Computed values

Formula, Space group, System, Method, E_vac − E_VBM [eV], lab value
AgCuAl2Te4, #82, "(101) surface, Cu termination above Te, from the bulk band edges", DFT-HSE06, 5.48, -
tricalcium tungstate, #148, "(11-20) surface, a half-occupied layer of O termination above Ca, CaO2, 2 O, 2 W, 2 O, CaO2, Ca, 2 O and 2 Ca, from the bulk band edges", DFT-HSE06, 6.65, -
V9S8, #1, "(001) surface, V2S2 termination above 2 S, from the bulk band edges", DFT-HSE06, 4.75, -
Gd3ScO6, #148, "(11-20) surface, a half-occupied layer of Gd termination above O, from the bulk band edges", DFT-HSE06, 4.24, -
strontium titanate, #11, "(001) surface, O termination above Sr, from the bulk band edges", DFT-r2SCAN, 6.05, "SrTiO3 (cubic perovskite, Pm-3m): ionisation energy 7.5 eV ((001) face, photoelectron spectroscopy)"
copper selenophosphate, #121, "(101) surface, a half-occupied layer of Cu termination above Se and Cu, from the bulk band edges", DFT-HSE06, 5.05, -
Sr2PtIrO6, C2/m, "(110) surface, ending in half a plane of Pt over O, from the bulk band edges", DFT-r2SCAN, 4.31, -
Sr2InTaO6, #12, "(11-1) surface, Sr2O2 termination above O, from the bulk band edges", DFT-r2SCAN, 4.57, -